Calculated properties

[HSE06] wurtzite ZnO [P63mc], +1.2% biaxial strain in the (10-10) plane: computed bandgap = 2.40 eV; vs experiment: unstrained ZnO (wurtzite, P63mc): band gap 3.37 eV
[HSE06] Zr2Pd2InP [I-42d], +2.25% biaxial strain in the (100) plane, other dimensions held: computed bandgap = 0.58 eV
[DD-r2SCANH] F1 H1 La2 Se2 [P-6m2]: computed bandgap = 3.08 eV
[r²SCAN] Co1 Ga2 S1 Se3 [P1] (remark: not the ground state): computed bandgap = 1.17 eV
[HSE12s] N2 V2 W1 Zr1 [Pmma]: computed bandgap = 0.00 eV
[HSE06] Co3 Ni1 Pd4 [Pmm2], +1% strain along [010], no Poisson relaxation: computed bandgap = 0.00 eV
[r²SCAN] Ag1 Au1 Cs2 Se2 [P-6m2], cell parameters taken from Cs2AgAuTe2: computed bandgap = 0.00 eV
[GLLB-SC] In1 Si1 Te3, ultrathin sheet, ε_biax = +1.5% in plane: computed bandgap = 1.56 eV
[HSE06] Ag2In2GaSn3 [C222], +2% biaxial strain in the (100) plane (remark: doubtful: it relaxed to a cell whose proportions differ from the given one's by over 8%): computed bandgap = 0.00 eV
[r2SCAN+SOC] Cu12 Nb1 Ti2 [I4/m]: computed bandgap = 0.00 eV
[MGGAC] C14H12N2Se4 [P-1], at 2 GPa: computed bandgap = 0.79 eV
[HSE06+D3] Br6 Sn1 Ti1 [C2/m], cell parameters taken from SnZrBr6: computed bandgap = 1.65 eV
[HSE06] Hg3 S1 Te2 [P3m1]: computed bandgap = 0.00 eV
[HSE06] Co1 Fe1 Ge4 Y2 [C2]: computed bandgap = 0.00 eV
[rSCAN] RuW3C2N2 [P3m1]: computed bandgap = 0.00 eV
[LDA] SnSeS [P-4m2] (remark: doubtful: the gap is so narrow that the bands may be crossed or inverted): computed bandgap = 0.02 eV; vs experiment: SnSeS (alloy, P-3m1): band gap 1.59 eV (nanostructure, diffuse reflectance)
[HSE06] Zn2BeCd3Se6 [P3m1]: computed bandgap = 1.75 eV
[evGW@r2SCAN] Cs2PbTe2 [Ibam]: computed bandgap = 2.79 eV
[HSE06] Hg2 Mg1 Pb1 Te4 [I-42m], cell parameters taken from MgCdHg2Te4: computed bandgap = 0.74 eV
[PBEsol] Ce1 Cu2 Si2 [I4/mmm], at a pressure of 8 GPa: computed bandgap = 0.00 eV; vs experiment: Ce1 Cu2 Si2 (I4/mmm) at ambient pressure: band gap 0 eV (a metal, no gap)
[HSE06] Ga4AlP5 [I-4m2], at 1.5 GPa: computed bandgap = 2.25 eV
[PBE0-1/3] IrAsTe [Pmn21]: computed bandgap = 1.87 eV
[HSE06] Ba1 Ca3 Se4 [Imma]: computed bandgap = 2.93 eV
[GW (G0W0@r2SCAN)] Ba2 O8 Sr1 Ta2 [R-3m]: computed bandgap = 6.08 eV